Formula  Space group  Method  Volume [Å³ per atom]  measured
MgRh₃In₂  P3̄m1, no. 164  DFT (PBEsol)  16  -
α-HfSb₂  -  r2SCAN meta-GGA  24  volume 24.00 Å³/atom (diffraction)
Zr2Nb2BiSb  Cmcm  r²SCAN+SOC  22  -
Al3P2Sb  Imm2  r2SCAN meta-GGA  23  -